Task: estimate the DFT-HSE06 result for orthorhombic Cd4SnS3Se2 [Imm2].
Answer: density of states within about 0.2 eV of the Fermi level 0.080 states/eV per atom

Q: What does PBE0 give for stannite Cu2CdSnS4 [I-42m] (+2.4% uniaxial strain along [001])?
A: The volume is 21.6 Å³/atom.

Q: What does PET-OMat-S (machine-learned potential) give for orthorhombic AgCNSe [Pnnm]?
A: The formation energy is 0.25 eV/atom.

Q: What does DFT-PBEsol give for orthorhombic RhPt [Pmmn]?
A: The density of states within about 0.2 eV of the Fermi level is 1.650 states/eV per atom, the mean Fermi velocity is 3.345 10⁵ m/s, the Drude plasma energy (mean over directions) is 7.711 eV, the resistivity times mean free path, ρλ (mean over directions) is 3.968 10⁻¹⁶ Ω m² and the energy relative to the P4/mmm structure is -2.35 meV/atom.

Task: estimate the PET-OMat-S+D3(BJ) (machine-learned potential) result for monoclinic SrCa2Cd3Se6 [C2].
Answer: formation energy -1.27 eV/atom

Task: estimate the DFT-HSE06 result for monoclinic Nb2AsP [Pc].
Answer: formation energy -1.01 eV/atom

Task: estimate the DFT-HSE06 result for monoclinic Ni2MnCu [C2/c] (remark: not the ground state).
Answer: magnetic moment 1.45 μB/atom

Task: estimate the DFT-r2SCAN result for tetragonal Ta2Pd [I4/mmm] (remark: without LO-TO splitting).
Answer: highest zone-center phonon 172 cm-1

Task: estimate the DFT-r2SCAN result for orthorhombic barium metatantalate [Pbam].
Answer: volume 13.9 Å³/atom

Q: What does DFT-HSE06 give for trigonal InGa2AlP4 [P3m1] (on the lattice of InGa2AlAs4)?
A: The mean distance to the nearest neighbour is 2.480 Å and the mean distance from the P site to its 4 nearest neighbours is 2.508 Å.

Task: estimate the PET-OMAD-S (machine-learned potential) result for FeRuSi2 [P4/mmm].
Answer: volume 11.4 Å³/atom

Q: What does HSE12s give for Ni2AuCd [P4/mmm]?
A: The theoretical band gap is 0.00 eV.

Task: estimate the DFT-HSE06 result for CuS [P63mc] (-2.4% biaxial strain in the (0001) plane).
Answer: volume 17.1 Å³/atom
As measured, unstrained CuS (P63/mmc) has a volume of 16.97 Å³/atom (diffraction).

Q: What does DFT-PBEsol give for trigonal Sn2Zn4SeTe5 [P3m1]?
A: The shear modulus (Hill average) is 21.85 GPa, the Young's modulus (Hill average) is 58.19 GPa, the elastic constant C11 is 82.33 GPa, the elastic constant C12 is 46.72 GPa, the elastic constant C13 is 41.39 GPa and the elastic constant C33 is 94.41 GPa.

Task: estimate the SevenNet-0 (machine-learned potential) result for Ti5MoCN5 [P3m1] (remark: without LO-TO splitting).
Answer: highest zone-center phonon 621 cm-1

Task: estimate the r2SCAN+rVV10 result for VInSbF6 [P3] (+2% biaxial strain in the (0001) plane) (remark: without LO-TO splitting).
Answer: highest zone-center phonon 456 cm-1

Task: estimate the DFT-PBEsol result for tetragonal Al3TiRh4 [P4/mmm].
Answer: volume 13.5 Å³/atom

Task: estimate the MACE-MPA-0 (machine-learned potential) result for orthorhombic CdMnTe2 [Pmm2] (remark: not the ground state).
Answer: volume 34.8 Å³/atom

Task: estimate the PET-OMat-S (machine-learned potential) result for Mn4S3Te [Cm] (remark: not the ground state).
Answer: formation energy -0.38 eV/atom

Q: What does DFT-r2SCAN give for tetragonal magnesium tin nitride [I-42d] (remark: without LO-TO splitting)?
A: The highest zone-center phonon is 655 cm-1.

Q: What does PET-MAD-S 1.6 (machine-learned potential) give for tetragonal Y3PdCu2 [P4/mmm] (remark: without LO-TO splitting)?
A: The highest zone-center phonon is 164 cm-1.

Task: estimate the rVV10 result for trigonal ZrTi2Se6 [P-3m1] (-1.2% uniaxial strain along [1-100]).
Answer: lowest optical phonon at the zone centre (negative if imaginary) 23.58 cm⁻¹

Q: What does PBEsol+SOC give for trigonal NiIr2 [P-3m1] (on the lattice of RuIr2)?
A: The density of states within about 0.2 eV of the Fermi level is 1.450 states/eV per atom, the largest spin moment on one atom is 0.351 μB and the largest orbital moment on one atom, in size is 0.044 μB.

Q: What does DFT-r2SCAN give for tetragonal lead titanate [P4mm]?
A: The volume is 13.2 Å³/atom.
In the lab, it shows a volume of 12.66 Å³/atom (90 K, diffraction).

Task: estimate the GW (G₀W₀@PBEsol) result for Si5GeP6 [Cm].
Answer: theoretical band gap 0.98 eV

Q: What does DFT-r2SCAN give for ScPd5As [P4/mmm]?
A: The resistivity from phonons at 300 K (in the basal plane) is 21.43 μΩ cm, the resistivity from phonons at 300 K (along c) is 12.14 μΩ cm, the electron-phonon coupling constant λ is 0.168 and the electrons' mean free path at 300 K is 23.89 nm.

Task: estimate the r2SCAN+SOC result for tetragonal HfAu4 [I4/m].
Answer: volume 17.7 Å³/atom

Task: estimate the EAM (force field) result for tetragonal TaCu3 [P4/mmm] (on the lattice of FeCu3) (remark: doubtful).
Answer: highest zone-centre vibration of the computed cell 298.6 cm⁻¹

Q: What does DFT (LDA) give for tetragonal VNb [P4/nmm]?
A: The volume is 15.0 Å³/atom.

Task: estimate the DFT-r2SCAN result for TiHg2Cu3 [P-3m1].
Answer: lowest optical phonon at the zone centre (negative if imaginary) 52.44 cm⁻¹

Q: What does DFT-r2SCAN give for trigonal MgLaNi2P2 [P-3m1] (-1.5% biaxial strain in the (11-20) plane, other dimensions held)?
A: The density of states within about 0.2 eV of the Fermi level is 0.453 states/eV per atom, the energy relative to the unstrained cell is 6.183 meV/atom and the mean in-plane stress, positive in tension is -4.332 GPa.

Q: What does MS-B86bl give for orthorhombic Sc4As3Te [Cmmm]?
A: The volume is 22.0 Å³/atom.